First-principles data

ordered AlP$_{0.25}$As$_{0.75}$ (#38)
functional: PBEsol
volume: 22.3 Å³ per atom

PtSSe (P3m1)
functional: LDA
volume: 19.3 Å³ per atom

Ga3InO6 (Cm), at 5 GPa
functional: WC
volume: 11.2 Å³ per atom

ordered W$_{0.5}$Mo$_{0.5}$O$_3$ (#129), under biaxial strain of +0.5% in the (110) plane
functional: PBE
volume: 14.5 Å³ per atom

VWN (#129)
functional: PBEsol
volume: 10.9 Å³ per atom

MgZn7O8 (Cm), +3% uniaxial strain along [100]
functional: PBEsol
volume: 12.0 Å³ per atom

T′-La2CuO4 (I4/mmm)
functional: CHGNet 0.3.0 (machine-learned potential)
volume: 14.6 Å³ per atom
lab value: La2CuO4 (Cmce): volume 13.58 Å³/atom (diffraction)

ScGa$_2$AlO$_6$ (#146)
functional: SevenNet-0 (machine-learned potential)
volume: 10.1 Å³ per atom

Mg$_7$La (#123), under biaxial strain of +1% in the (001) plane
functional: PBEsol
volume: 24.8 Å³ per atom

PtSeTe (#156)
functional: optB88-vdW
volume: 24.0 Å³ per atom

Bi$_2$Cd (#139)
functional: PBE+D3(BJ)
volume: 27.9 Å³ per atom

HfSn$_2$GeO$_8$ (#35), under uniaxial strain of +1.5% in the [100] direction
functional: MACE-MPA-0 (machine-learned potential)
volume: 11.9 Å³ per atom